Calculated properties

At the r2SCAN meta-GGA level, Hf$_{5}$CuSn$_{3}$ (P6$_{3}$/mcm, no. 193) shows a cell volume per atom of 20.3 Å^3/atom.

According to r2SCAN meta-GGA, the ScTi$_{2}$Al$_{5}$ (114) surface (I4/mmm, no. 139) has a surface energy γ of 1.57 J/m².

According to r2SCAN meta-GGA, ScFe2Si2 (I4/mmm) has a site magnetic moment (max.) of 2.50 μ_B, a volume magnetization μ$_{0M}$ of 0.79 T, a magnitude of the spin polarisation of the Fermi-level density of states of 7 % and an energy of the lowest non-ferromagnetic order relative to the ferromagnetic state of 23 meV per magnetic atom.

At the HSE06 hybrid DFT level, ZnGaAlTe$_{4}$ (I$\bar{4}$, no. 82) shows a theoretical smallest direct gap of 2.47 eV.

In experiments on Co3Se4 (bornhardtite, Fd-3m), the density is 6.17 g/cm³. At the r2SCAN+rVV10 level, tricobalt tetraselenide (Co$_{3}$Se$_{4}$) (C2/m, no. 12) (no spin) shows a volumetric mass density of 7.39 g/cm3, a cohesive energy of 3.97 eV per atom and a D(E$_{F}$) of 0.386 per eV per atom.

According to HSE06 hybrid DFT, BaTa2O6 (Pbam) has a magnetic moment of 0.00 μ_B/atom.

According to r2SCAN meta-GGA, perovskite ErVO$_{3}$ has a formation enthalpy of -3.35 eV per atom.

At the HSE06 hybrid DFT level, Cu$_{2}$CdGeTeS$_{3}$ (Cm, no. 8) shows a theoretical smallest direct gap of 1.21 eV.

At the r2SCAN+rVV10 level, Bi4Si3O12 (I-43d) shows a magnetic moment of 0.00 μ_B/atom.

At the r2SCAN meta-GGA level, the (010) surface of Ag3Zr2F14 (C2/m) (remark: perhaps lowered by a distortion) shows a surface energy γ of 0.47 J/m².

According to r2SCAN meta-GGA, the Sr$_{3}$CuRhO$_{6}$ (010) surface (C2/c, no. 15) has a surface energy γ of 1.07 J/m².

At the r2SCAN+rVV10 level, Tl$_{2}$TeBr$_{4}$ (I4/mmm, no. 139) shows a bulk modulus B of 17 GPa.

According to r2SCAN meta-GGA, the TiSi2-type titanium digermanide (010) surface has a vacuum work function of 4.61 eV.

According to HSE06 hybrid DFT, rubidium trisulfide (Rb$_{2}$S$_{3}$) (Cmc2$_{1}$, no. 36) has a theoretical bandgap of 2.39 eV.

At the r2SCAN meta-GGA level, CsLiZnO$_{2}$ (I$\bar{4}$m2, no. 119) shows a G-modulus of 29 GPa and a Young's modulus of 75 GPa.

According to r2SCAN meta-GGA, NaYZn$_{2}$F$_{8}$ (I422, no. 97) has a magnetic moment of 0.00 μ_B/atom.

According to r2SCAN+rVV10, AlSiTe (R$\bar{3}$m, no. 166) has a bulk modulus B of 34 GPa.

At the GW (G0W0 from HSE06) level, calcite-type scandium borate (R$\bar{3}$c, no. 167) (start: HSE06) shows a theoretical bandgap of 8.16 eV.

At the r2SCAN meta-GGA level, BaGeN$_{2}$ (Cmce, no. 64) shows a cell volume per atom of 16.6 Å^3/atom.

At the r2SCAN+U level, Mn2TiO4 (P4322) shows a G-modulus of 55 GPa and a Young's modulus of 147 GPa.

According to r2SCAN+rVV10, the (110) surface of Pd2SeI2 (I41/amd) has a surface energy γ of 0.38 J/m².

In experiments on YPdBi (F-43m), the band gap is 0.1 eV (4.6 K, scanning tunnelling spectroscopy). According to HSE06 hybrid DFT, half-Heusler yttrium palladium bismuthide has a theoretical smallest direct gap of 0.33 eV.

According to DFT (PBEsol), the A15 Nb$_{3}$Ga (100) surface has a surface energy γ of 2.29 J/m².

At the HSE06 hybrid DFT level, MoF3 (R-3c) shows a magnetic moment of 0.00 μ_B/atom.

According to the RPA on the spins' coupling (on r2SCAN+U's orbitals), BaMn$_{2}$F$_{6}$ (P$\bar{3}$1m, no. 162) (remark: too small to rank the orders) has a RPA energy difference ΔE = E(AFM) − E(FM) of 0.0 meV per magnetic atom.

At the r2SCAN meta-GGA level, Rb$_{2}$KMg$_{3}$H$_{9}$ (R$\bar{3}$m, no. 166) shows a volumetric mass density of 2.19 g/cm3, an energy relative to the most stable decomposition products of 14 meV atom⁻¹ and a cohesive energy of 2.23 eV per atom.

According to r2SCAN+rVV10, La$_{2}$SnTe (C2/c, no. 15) has a cell volume per atom of 34.9 Å^3/atom.

According to r2SCAN meta-GGA, Na3OCl (Pm-3m) has a volumetric mass density of 2.24 g/cm3, an energy relative to the most stable decomposition products of 7 meV atom⁻¹ and a cohesive energy of 3.12 eV per atom.

According to r2SCAN meta-GGA, Y$_{2}$TeSe (R3m, no. 160) has a cell volume per atom of 26.6 Å^3/atom.

According to r2SCAN+U, Cu$_{2}$Mg(PO$_{4}$)$_{2}$ (P1, no. 1) (remark: not an altermagnet) has a current spin polarization along the optimal direction of 0.00 %, a maximal altermagnetic spin-splitting energy of 0.00 eV and an average altermagnetic spin splitting of 0.000 eV.

According to derived from VASP (r2SCAN) and from the RPA on formation and cohesion (on r2SCAN's orbitals), CaNi$_{4}$In$_{6}$ (P$\bar{6}$m2, no. 187) has an absolute difference between the RPA and DFT formation energies of 0.023 eV per atom.

At the diffusion Monte Carlo on cohesion (with LDA's fixed nodes, against r2SCAN+rVV10) level, As2Te5 (Fdd2) shows a DMC correction to the cohesive energy of -0.18 eV per atom.